DFT results

| Formula | Symmetry | System | Theory | Remark | Result | observed |
|---|---|---|---|---|---|---|
| H4MnNBr3 | P63 | - | r2SCAN | not the ground state | largest on-site spin moment 4.508 Bohr magnetons | - |
| LiAuH2 | R-3m | - | mBEEF | - | hole effective mass m_h* harmonically averaged over directions 0.126 m_e | - |
| CsAlSe2O8 | P-3m1 | external pressure of 8 GPa | WC | - | calculated lowest direct band-gap energy E_dir 3.107 eV | - |
| Ba5Bi2OS | P4/mmm | - | HSE06 | - | mass per unit volume 5.704 g/cm^3; mean nearest-neighbour (NN) spacing 3.072 Å; cell parameter a 5.187 Å; c-axis length 12.47 Å; average S-site bond length (6 nearest neighbors) 3.451 Å | - |
| Co2Al | P63/mmc | - | r2SCAN | - | formation energy from the elements -0.14 eV/atom | - |
| anti-rutile Ti2N | - | -2.4% (100) biaxial strain | r²SCAN+D3(BJ) | - | calculated energy band gap 0.00 eV | - |
| chalcopyrite CdSiAs2 | - | - | HSE06 | - | cell parameter a 5.914 Å; c-axis length 10.95 Å; mass per unit volume 5.037 g/cm^3; mean nearest-neighbour (NN) spacing 2.435 Å; min. As–1NN distance 2.363 Å; distance from As to its farthest first-shell neighbor 2.651 Å | a = 5.884, c = 10.882 Å (chalcopyrite, 298 K), density 5.12 g/cm³ (chalcopyrite, X-ray density, X-ray diffraction) |
| VMoPt14 | Imm2 | - | PET-OMat-S (machine-learned potential) | without LO-TO splitting | highest Γ-point phonon frequency 188 cm^-1 | - |
| MgZnO2 | P3m1 | -3% [11-20] uniaxial strain | PBEsol | - | calculated lowest direct band-gap energy E_dir 1.629 eV | MgZnO2 (alloy, P63mc): band gap 4.5 eV (film) |
| Ni2MnGa | I4/mmm | external pressure of 15 GPa | PBEsol | - | net magnetic moment μ 0.98 μB/atom | Ni2MnGa (L21, Fm-3m) at ambient pressure: saturation moment per atom 1.04 μB (spontaneous magnetisation at 4.2 or 5 K) |
| IrCo6Ni5 | Cmmm | +3% uniaxial strain along [001] | PET-OMat-S (machine-learned potential) | - | cell volume per atom 11.3 Å3/atom | - |
| C2H6S2 | P212121 | [100]–[010] shear strain: +4.5% | r²SCAN+D3(BJ)-ATM | - | average electron effective mass 1.36 m_e | - |
| Mn2Cl2BrI | Cm | 120-degree spiral spin configuration | optB86b-vdW+U | - | net magnetic moment μ 0.00 μB/atom | - |
| SnGe4Se3Te2 | I4mm | +1% (110) biaxial strain | r2SCAN | - | cell parameter a 4.168 Å; c-axis length 30.40 Å; mass per unit volume 5.669 g/cm^3; mean nearest-neighbour (NN) spacing 2.680 Å; min. Ge–1NN distance 2.538 Å; distance from Ge to its farthest first-shell neighbor 3.428 Å | - |
| BiAsSe3 | P21/m | - | AM05 | doubtful | average electron effective mass 0.13 m_e | - |
| TiIrSi | Pnma | -0.5% uniaxial strain along [001] | PBEsol+DMFT | - | long-time d-shell moment in the paramagnet (maximum over sites) 0.160 Bohr magnetons; largest instantaneous d-shell magnetic moment 1.605 Bohr magnetons; quasiparticle mass enhancement 1.143 | - |